DFT results

We ran evGW0@r2SCAN on Be1 Hg3 S4 (I-42m, tetragonal) (-1% equibiaxial strain in (001)) and found that its theoretical band gap is 1.38 eV.
When Cd5 Pb1 S3 Te3 (P1, triclinic) is calculated with DFT (PBEsol) (remark: doubtful), the static dielectric constant is 12.7.
We ran optB88-vdW on Al1 Ti1 Zr2 (I4/mmm, tetragonal) and found that its formation energy is -0.25 eV per atom.
We ran r2SCANh on Ni2 O6 Sb1 Sc1 (R3, rhombohedral) (remark: not the ground state) and found that its magnetic moment is 0.40 μB per atom.
When NiWO4 (P2/c) is calculated with DFT (r2SCAN) (remark: not the ground state; without LO-TO splitting), the highest zone-center phonon is 876 cm⁻¹. Experiment gives NiWO4 (P2/c) a highest zone-centre phonon of 890 cm⁻¹ (wolframite, monoclinic P2/c, powder, Raman spectroscopy).
We ran DFT (r2SCAN) on Ag1 Pd1 Sc1 (Cmcm, orthorhombic) (+3% [010]/[100] shear strain) and found that its density of states within about 0.2 eV of the Fermi level is 0.462 states/eV per atom, its energy relative to the unstrained cell is 2.763 meV/atom and its shear stress is 1.703 GPa.
We ran DFT (PBEsol) on As1 Au1 Sn1 (P3m1, trigonal) and found that its bulk modulus is 82 GPa.
We ran DFT (r2SCAN) on Be3MgSeTe3 (R3m) (-2.4% uniaxial strain along [0001]) and found that its lowest optical phonon at the zone centre (negative if imaginary) is 37.23 cm⁻¹.